DFT results

VFeCoGa (space group F-43m), +0.8% uniaxial strain along [001] | PBEsol | orbital moment of the most magnetic element 0.004 μB | energy relative to the unstrained cell 0.160 meV/atom | uniaxial stress, positive in tension 0.543 GPa
NbW3Se6Te2 (space group P-6m2), +1.6% uniaxial strain along [1-100] | LDA | density of states within about 0.4 eV of the Fermi level 0.255 states/eV per atom
PtCu6In (space group P-6m2), under 10 GPa | BEEF-vdW | volume 13.0 Å³ per atom
VTi2Si3C6 (space group P3m1) | PBEsol | volume 11.3 Å³ per atom
Ag4CuAuV2Te8 (space group I-4m2) | HSE06 | calculated smallest direct gap 1.336 eV
Ca2MnO4 (space group I4/mmm) | r2SCAN+SOC (remark: not the ground state) | largest spin moment on one atom 2.681 μB | largest orbital moment on one atom, in size 0.020 μB [measured: ordered moment = 2 μB (tetragonal, for Mn, 4.2 K)]
CeMnOTe2 (space group C2/m) | PBEsol | density 7.450 g/cm³ | mean distance to the nearest neighbour 2.439 Å | lattice constant a 11.82 Å | lattice constant b 3.999 Å | lattice constant c 8.803 Å | β of the conventional cell 92.61 °
ordered Si0.2Ge0.8 (space group R-3m), under 4.5 GPa | mBJ | hole mass (harmonic mean over directions) 0.153 m_e
ordered Cs0.5K0.25Rb0.25Mg0.5Cd0.5Sb (space group Fmm2), -1.2% uniaxial deformation along [100] | PBEsol | energy relative to the unstrained cell 0.701 meV/atom | uniaxial stress, positive in tension -0.554 GPa
NiCu (space group Pm-3m) | CHGNet 0.3.0 (machine-learned potential) (remark: doubtful: the cell is unstable against strain in DFT) | elastic constant C11 153.1 GPa | elastic constant C12 188.1 GPa | elastic constant C44 96.02 GPa
Cu3AgCd2Si2Se8 (space group C2) | PET-OMAD-S (machine-learned potential) | volume 22.6 Å³ per atom
Ta3Nb4 (space group I4/mmm) | r2SCAN | volume 18.0 Å³ per atom
Pt2Ni2AgRu3 (space group P1) | PET-OMat-S (machine-learned potential) | shear modulus (Hill average) 92.20 GPa | Young's modulus (Hill average) 242.1 GPa | highest zone-centre vibration of the computed cell 253.4 cm⁻¹ | energy relative to the I4mm order -29.61 meV/atom | Poisson's ratio (Hill average) 0.313 | longitudinal speed of sound in a polycrystal 4.980 km/s
TaMo3S7Se (space group P3m1) | LDA (remark: doubtful: it includes the strain energy of another functional's geometry) | formation energy -1.06 eV per atom
Ti2BiSb3 (space group Fmm2), +0.5% equibiaxial strain in (001) | r2SCAN | longest distance from Bi to its first shell of neighbours 2.985 Å | strain normal to the (001) plane -0.307 %
K2CdPb (space group Cmcm) | PBEsol | lowest optical phonon at the zone centre (negative if imaginary) 39.01 cm⁻¹
stannite-type Ag2ZnSnS4 | HSE06 | calculated band gap 1.38 eV
TiCo6Ge6 (space group P6/mmm) | PET-OMat-S (machine-learned potential) | volume 13.0 Å³ per atom
SrAg2Al2 (space group P4/nmm) | PBEsol | formation energy -0.27 eV per atom
Pb2SnSSe2 (space group P-3m1) | r2SCAN (remark: doubtful: the gap is so narrow that the bands may be inverted) | hole mass (harmonic mean over directions) 0.100 m_e
Sc2TiBiO6 (space group R3) | r2SCAN | net magnetic moment 0.10 μB per atom
MnSb2O6 (space group P42/mnm) | PBEsol (remark: not the ground state) | density of states within about 0.4 eV of the Fermi level 0.211 states/eV per atom | spin polarisation near the Fermi level 60.70 % | largest spin moment on one atom 4.179 μB [measured: MnSb2O6 (P321): ordered moment = 4.6 μB (for Mn, at 2.6 K, by neutron diffraction, on a powder)]
RbNaMoF6 (space group P312) | LDA | largest spin moment on one atom 1.509 μB
Sr2V3O8 (space group C2/m) | SCAN+rVV10 | net magnetic moment 0.23 μB per atom